Compound & Space group & System & Theory & Remark & Result & lab value \\
\hline
C32H22CuN8O4S4 & P1, triclinic & under 4 GPa & HSE06+D3(BJ) & doubtful: the cell isn't fully relaxed & volume 9.4 Å³ per atom & C32H22CuN8O4S4 (P1) at ambient pressure: volume = 11.68 Å³/atom (293 K, diffraction) \\
LiHfPd2 & Fm-3m, cubic & constrained to the MgHfPd2 lattice & r2SCAN & - & elastic constant C44 28.18 GPa; Poisson's ratio (Hill average) 0.409; longitudinal speed of sound in a polycrystal 3.511 km/s; transverse speed of sound in a polycrystal 1.380 km/s; elastic Debye temperature 181.1 K & - \\
BaFePtP2 & F222, orthorhombic & ε_[110] = -3%, uniaxial & CHGNet 0.3.0 (machine-learned potential) & - & volume 20.0 Å³ per atom & - \\
hexagonal beta-CuCNS & - & - & HSE06+BSE & - & refractive index at 589 nm with excitons 2.320 & - \\
Li2Ga2SiS6 & Cc, monoclinic & - & r²SCAN+SOC & - & hole mass (harmonic mean over directions) 0.952 m_e & - \\
C14H12N2O4 & P-1, triclinic & +1.6% biaxial strain in (001), no Poisson relaxation & LDA & - & calculated smallest direct gap 2.847 eV & - \\
Li2CrBr4 & C2/m & on the lattice of Li2CrCl4 & HSE06 & - & magnetic moment 0.00 μB per atom & - \\
MgSc2CSn & P4/mmm, tetragonal & - & MACE-MPA-0 (machine-learned potential) & - & volume 17.9 Å³ per atom & - \\
Nb5Pt & C2/m, monoclinic & - & PBEsol & - & formation energy -0.25 eV per atom & - \\
Fe6BP2 & P-62m & spins ferromagnetic & PBEsol & - & density of states within about 0.2 eV of the Fermi level 0.724 states/eV per atom; spin polarisation near the Fermi level -68.83 %; largest spin moment on one atom 2.119 μB & - \\
Au2In4Sn & I4mm, tetragonal & - & TASK & - & density of states within about 0.2 eV of the Fermi level 0.396 states/eV per atom & - \\
Pt5NiP & P4/mmm, tetragonal & - & PBEsol & - & magnetic moment 0.00 μB per atom & - \\
C4H12Br2CuN20 & P4nc, tetragonal & - & r²SCAN+D3(BJ)-ATM & - & formation energy -0.03 eV per atom & - \\
Ir7Sn & Fm-3m, cubic & - & RPA@r²SCAN & - & formation energy -0.03 eV per atom & - \\
L12 Fe3Ga & - & ε_[111] = -0.75%, uniaxial & r²SCAN+SOC & - & calculated band gap 0.00 eV & - \\
WTiS4 & P-6m2, hexagonal & - & LDA & - & calculated band gap 0.00 eV & - \\
Mg2Sn2HgTe5 & Cm & - & PBEsol & - & density of states within about 0.2 eV of the Fermi level 0.259 states/eV per atom & - \\
chalcopyrite zinc silicon phosphide & I-42d, tetragonal & - & PET-OMAD-S (machine-learned potential) & - & volume 18.7 Å³ per atom & - \\
Rb4HfSe4 & I-42m, tetragonal & (001) biaxial strain, ε = +1.5% & MACE-MPA-0 (machine-learned potential) & - & volume 51.5 Å³ per atom & - \\
Ni5Si & P-62m, hexagonal & - & r2SCAN & - & density 8.552 g/cm³; mean distance to the nearest neighbour 2.445 Å; lattice constant a 4.245 Å; lattice constant c 4.001 Å; mean distance from the Ni site to its 12 nearest neighbours 2.451 Å & - \\
SrPdBr6 & R-3m, rhombohedral & - & PBEsol & - & volume 31.9 Å³ per atom & - \\
bismuth oxyfluoride (BiOF) & R-3m, rhombohedral & under +4.5% shear between [1-100] and [0001] & PBEsol+D3 & - & calculated band gap 2.66 eV & BiOF (P4/nmm): optical gap = 3.67 eV (from a Tauc plot for an indirect gap, at an unstated temperature, by diffuse reflectance, on a powder) \\
Cd7Se5Te2 & R3m, rhombohedral & - & HSE06 & - & calculated band gap 0.96 eV & - \\
Al7AsSb6 & I-4m2, tetragonal & - & MACE-MPA-0 (machine-learned potential) & - & bulk modulus 55 GPa & - \\
Zr6CrAs2 & P-62m, hexagonal & under 5 GPa & SevenNet-0 (machine-learned potential) & - & volume 19.4 Å³ per atom & - \\
Pb2ZrSnO6 & Pmm2, orthorhombic & (001) biaxial strain, ε = -1% & HSE06 & - & longest distance from Sn to its first shell of neighbours 2.107 Å; strain normal to the (001) plane 0.835 % & - \\
Zr2IrNi & Amm2 & - & PET-OMat-S (machine-learned potential) & - & lowest optical phonon at the zone centre (negative if imaginary) 114.3 cm⁻¹ & - \\
NbWMoS6 & P3m1 & -3% uniaxial strain along [11-20] & HSE06+D3(BJ) & - & density of states within about 0.2 eV of the Fermi level 0.213 states/eV per atom; energy relative to the unstrained cell 11.51 meV/atom; uniaxial stress, positive in tension -7.752 GPa & - \\
GeAsSe & Pnna, orthorhombic & ε_[100] = +1.5%, uniaxial & r²SCAN+D3(BJ) & - & longest distance from Se to its first shell of neighbours 2.381 Å; mean transverse strain -0.636 % & - \\
diniobium nitride (Nb2N) & I41/amd, tetragonal & constrained to the Mo2N lattice & r2SCAN & - & density of states within about 0.2 eV of the Fermi level 0.398 states/eV per atom & - \\
UCu2Si2 & I4/mmm, tetragonal & - & SevenNet-l3i5 (machine-learned potential) & - & volume 15.5 Å³ per atom & volume = 15.75 Å³/atom (diffraction) \\
PbCd2ZnSe4 & Cm, monoclinic & - & MACE-MPA-0 (machine-learned potential) & - & formation energy -0.56 eV per atom & - \\